[GGA-PBE] Sr2YTaO6 (P21/c): ΔE_f = -3.18 eV per atom
[r²SCAN] Na2GeTeO6 (Fm-3m, no. 225): ΔE_f = -1.50 eV per atom
[r²SCAN] Eu2Rh11H6 (P4/mmm, no. 123): ΔE_f = -0.21 eV per atom
[r²SCAN] Ba2CuF6 (Cmce, no. 64): ΔE_f = -3.43 eV per atom
[r²SCAN] Ti2ReIr (Fm-3m, no. 225): ΔE_f = -0.84 eV per atom
[r2SCAN+rVV10] CsCuCl3 (caesium copper trichloride) (P63, no. 173): ΔE_f = -1.37 eV per atom
[r²SCAN] rock-salt holmium monobismuthide: ΔE_f = -1.08 eV per atom [measured: formation enthalpy = -220.6 kJ/mol, or -1.143 eV/atom (powder, 298 K, Knudsen effusion mass spectrometry)]
[r²SCAN] K4HgAs2 (R-3m): ΔE_f = -0.57 eV per atom
[HSE] antifluorite Rb2O (Fm-3m): ΔE_f = -0.85 eV per atom [measured: formation enthalpy = -339 kJ/mol (298 K)]
[r²SCAN] BeHfF6 (I-4, no. 82): ΔE_f = -3.73 eV per atom
[r²SCAN] SrZnAl2Si (I4mm, no. 107): ΔE_f = -0.35 eV per atom
[r²SCAN] ThRhPtGaSi (Cmme, no. 67), no spin: ΔE_f = -1.01 eV per atom
[r²SCAN] Ni3Fe3Se5S3 (Cm, no. 8): ΔE_f = -0.42 eV per atom
[r2SCAN+rVV10] NbO2F (niobium dioxide fluoride) (Amm2, no. 38): ΔE_f = -2.97 eV per atom
[r2SCAN+rVV10] CsTl4I5 (R-3m): ΔE_f = -0.92 eV per atom
[r²SCAN] Rb2Nb3Re3Te6 (P-6, no. 174): ΔE_f = -0.61 eV per atom
[r²SCAN] Ta5B6 (Cmmm): ΔE_f = -0.85 eV per atom
[r²SCAN] NpIr2Ge2 (P21/m, no. 11): ΔE_f = -0.73 eV per atom
[GGA-PBE] FeCN2 (iron cyanamide) (R-3m, no. 166): ΔE_f = 0.23 eV per atom
[r2SCAN+U] KNaMnSi4O10 (P-1, no. 2): ΔE_f = -2.87 eV per atom
[optB86b-vdW] TlLuF6 (Amm2): ΔE_f = -3.00 eV per atom
[r2SCAN+U] RaV2F6 (P63/mmc, no. 194): ΔE_f = -3.31 eV per atom
[r²SCAN] Li2NiN (P6/mmm, no. 191): ΔE_f = -0.38 eV per atom
[r2SCAN+U] RbLiMnI4 (I-4, no. 82): ΔE_f = -1.25 eV per atom